First-principles data

crystal; space group; case; functional; remark; result; experiment
hexagonal ordered Hg0.5Zn0.5Se; P63mc; -; LDA; -; volume 24.6 Å³ per atom; -
cubic Ni7Sb; Fm-3m; -; GAM; -; magnetic moment 0.31 μB per atom; -
C54 TiSi2; Fddd; +0.75% shear strain between [100] and [001]; PET-OMat-S (machine-learned potential); -; "energy relative to the unstrained cell 0.273 meV/atom; shear stress 0.796 GPa"; -
D022 VPt3; I4/mmm; -3% uniaxial strain along [001]; PBEsol+SOC; -; magnetic moment 0.08 μB per atom; unstrained VPt3 (I4/mmm): saturation moment per atom 0.025 μB (4.2 K, high-field magnetization to 150 kOe)
Al6Te2Se3S; P3m1; -; r2SCAN+D3(BJ); -; bulk modulus 29 GPa; -
tetragonal MgCdPbHgSe4; I-4; at 3 GPa; HSE06; -; calculated band gap 1.68 eV; -
triclinic C22H12N2O2S; P-1; at 4 GPa; rVV10; doubtful; electron effective mass 4.14 electron masses; -
AgInS2; P3m1; -; LDA; without LO-TO splitting; highest zone-center phonon 327 cm⁻¹; -
hexagonal ZnAgSb; P63mc; -; SevenNet-0 (machine-learned potential); doubtful: it relaxed to a cell whose proportions differ from the given one's by over 8%; volume 22.9 Å³ per atom; -
triclinic C12H12N2O2; P-1; at 3 GPa; rVV10; doubtful; hole mass (harmonic mean over directions) 2.790 m_e; -
monoclinic Au5Sn; C2/m; -; LDA; -; density of states within about 0.2 eV of the Fermi level 0.285 states/eV per atom; -
rhombohedral Mg2In3MnS8; R-3m; -; MGGAC; -; "density of states within about 0.4 eV of the Fermi level 0.148 states/eV per atom; spin polarisation near the Fermi level 99.86 %; largest spin moment on one atom 4.056 μB"; -
rhombohedral Ge7S6Te; R-3m; -; PBEsol; -; formation energy -0.24 eV per atom; -
MgCdZnPbS4; I-4; -; PBEsol; -; volume 24.6 Å³ per atom; -
rhombohedral ordered AlAs0.5Sb0.5; R3m; -; r2SCAN; doubtful; electron effective mass 0.14 electron masses; -
hexagonal Y6NiGe2; P-62m; (10-10) biaxial strain, ε = -2%; HISS; -; calculated band gap 0.00 eV; -